First-principles data

Crystal & Space group & Case & Theory & Remark & Result & observed \\
\hline
orthorhombic MgSi$_2$O$_5$ & Cmcm & - & SevenNet-l3i5 (machine-learned potential) & - & energy of formation -2.56 eV per atom & - \\
orthorhombic Mg$_2$InSbN$_4$ & Pmn2$_1$ & - & PBEsol & doubtful: two programs disagree under PBEsol & energy of formation -0.35 eV per atom & - \\
trigonal Nb$_2$CuCS$_2$ & P3m1 & - & TM & - & volume 14.4 Å³ per atom & - \\
SrIr2Ge2 & Fmmm & - & r2SCAN & - & volume 19.0 Å³ per atom & - \\
orthorhombic ZnNi$_2$V$_2$O$_8$ & Cmce & - & PBEsol+SOC & - & largest spin moment on one atom 1.510 μB; largest orbital moment on one atom, in size 0.145 μB & - \\
rhombohedral Mg$_4$ZnSe$_5$ & R3m & at 1.5 GPa & mBEEF & - & calculated smallest direct gap 2.881 eV & - \\
cubic IrPdCuAl & F-43m & - & MACE-MPA-0 (machine-learned potential) & - & longitudinal speed of sound in a polycrystal 4.836 km/s; transverse speed of sound in a polycrystal 2.315 km/s; elastic Debye temperature 324.3 K & - \\
tetragonal V$_4$ReCu$_3$As$_4$ & I4mm & - & PBEsol & - & density of states within about 0.4 eV of the Fermi level 0.551 states/eV per atom; shear modulus (Hill average) 31.64 GPa; Young's modulus (Hill average) 88.97 GPa; highest zone-centre vibration of the computed cell 328.1 cm⁻¹; Poisson's ratio (Hill average) 0.406; longitudinal speed of sound in a polycrystal 4.812 km/s & - \\
hexagonal BaIrTe & P-6m2 & - & r2SCAN & doubtful & mean Fermi velocity 3.867 10⁵ m/s & - \\
orthorhombic CaAuLi & Imm2 & at 4.5 GPa & r2SCAN & - & lowest optical phonon at the zone centre (negative if imaginary) 57.15 cm⁻¹ & - \\
orthorhombic LiC & Immm & - & r2SCAN & - & energy of formation -0.16 eV per atom & formation enthalpy = -59.4 kJ/mol for Li2C2 (give or take 0.022, at 298 K, from the heat of hydrolysis) \\
tetragonal MgCdO$_2$ & I-42d & - & HSE06 & - & calculated band gap 2.66 eV & - \\
orthorhombic Mg$_2$Zn$_2$STe$_3$ & Pmm2 & on the lattice of Mg2Cd2STe3 & MACE-MPA-0 (machine-learned potential) & without LO-TO splitting & top optical phonon 273 cm⁻¹ & - \\
orthorhombic BeHg$_3$S$_2$Se$_2$ & Fmm2 & +1% biaxial strain in the (001) plane & PBEsol & - & lowest optical phonon at the zone centre (negative if imaginary) 24.53 cm⁻¹ & - \\
tetragonal Cr$_4$Ru & I4/m & -2% biaxial strain in the (001) plane & HSE06 & - & density of states within about 0.2 eV of the Fermi level 0.672 states/eV per atom; energy relative to the unstrained cell 18.36 meV/atom; mean in-plane stress, positive in tension -13.10 GPa & - \\
monoclinic KSnFI$_2$ & P2$_1$/m & -1.5% biaxial strain in the (001) plane & LDA & - & energy relative to the unstrained cell 1.417 meV/atom; mean in-plane stress, positive in tension -0.529 GPa & - \\
monoclinic Ca$_4$H$_6$BrCl & C2/m & +1.5% biaxial strain in the (010) plane, other dimensions held & DD-RSH-CAM & - & calculated smallest direct gap 3.579 eV & - \\
trigonal MgCO$_3$ & P321 & -1% uniaxial strain along [0001] & PET-MAD-S 1.6 (machine-learned potential) & - & mean lattice thermal conductivity at 300 K 9.045 W/(m K); lattice thermal conductivity across the c axis at 300 K 9.659 W/(m K); lattice thermal conductivity along the c axis at 300 K 7.816 W/(m K); mean lattice thermal conductivity at 300 K with a single isotope of each element 9.137 W/(m K) & unstrained MgCO3 (R-3c): thermal conductivity = 7.32 W/(m K) (polycrystal, 99% dense, 308 K, steady state); unstrained MgCO3 (magnesite, R-3c): thermal conductivity = 5.82 W/(m K) (298 K, natural), thermal conductivity = 5.83 W/(m K) (polycrystal, 298 K) \\
monoclinic MgZn$_3$S$_4$ & Pm & - & r2SCAN & - & energy of formation -1.15 eV per atom & - \\
hexagonal Y$_2$Co$_2$Te & P-6m2 & - & PBEsol & - & density 6.682 g/cm³; mean distance to the nearest neighbour 2.687 Å; lattice constant a 3.914 Å; lattice constant c 7.931 Å; mean distance from the Co site to its 3 nearest neighbours 2.260 Å & - \\
Cs2ZnF5 & P4/mmm & +2% biaxial strain in the (001) plane & MACE-MPA-0 (machine-learned potential) & without LO-TO splitting & top optical phonon 431 cm⁻¹ & - \\
tetragonal Mg$_2$GeSn & I4/mmm & - & r²SCAN+D3(BJ) & - & energy of formation -0.07 eV per atom & - \\
trigonal CsKAg$_2$Te$_2$ & P-3m1 & - & HSE06 & - & lattice constant a 4.828 Å; lattice constant c 10.50 Å; density 5.035 g/cm³; mean distance to the nearest neighbour 3.132 Å & - \\
tetragonal MgZnO$_2$ & I4$_1$/amd & - & G0W0+BSE & - & refractive index at 589 nm with excitons 1.942 & - \\
trigonal LaAlSn$_2$ & P-3m1 & - & PET-MAD-S 1.6 (machine-learned potential) & - & elastic constant C44 22.29 GPa; Poisson's ratio (Hill average) 0.349; longitudinal speed of sound in a polycrystal 3.808 km/s; transverse speed of sound in a polycrystal 1.835 km/s; elastic Debye temperature 201.9 K & - \\
SnGe4C & I-4m2 & at 3 GPa & r2SCAN & - & lattice constant a 3.799 Å; lattice constant c 16.55 Å; density 5.858 g/cm³; mean distance to the nearest neighbour 2.296 Å & - \\
ZrIn3 & I4/mmm & +1.2% biaxial strain in the (001) plane & r2SCAN & - & density of states within about 0.2 eV of the Fermi level 0.359 states/eV per atom; mean Fermi velocity 6.427 10⁵ m/s; energy relative to the unstrained cell 3.938 meV/atom; mean in-plane stress, positive in tension 2.184 GPa & - \\
tetragonal CsTl$_2$NbSe$_4$ & I-42m & on the lattice of RbTl2NbSe4 & PBEsol & - & lowest optical phonon at the zone centre (negative if imaginary) 22.42 cm⁻¹; mean electronic relative permittivity 7.246; long-wavelength refractive index (mean over directions) 2.692; birefringence (extraordinary less ordinary index) -0.456 & - \\
orthorhombic Li$_3$Lu$_2$ScPt$_3$Si$_3$ & Imm2 & - & PET-OMAD-S (machine-learned potential) & - & volume 15.4 Å³ per atom & - \\
MgCdZn2O4 & P-42m & - & PBEsol & - & lowest optical phonon at the zone centre (negative if imaginary) 100.7 cm⁻¹ & - \\
orthorhombic Rb$_3$AgI$_2$ & Immm & - & PBEsol & without LO-TO splitting & top optical phonon 79 cm⁻¹ & - \\
tetragonal Hf$_4$ZnGa & I422 & - & r2SCAN & - & resistivity from phonons at 300 K (in the basal plane) 101.6 μΩ cm; resistivity from phonons at 300 K (along c) 35.50 μΩ cm; electron-phonon coupling constant λ 0.609; electrons' mean free path at 300 K 2.517 nm & - \\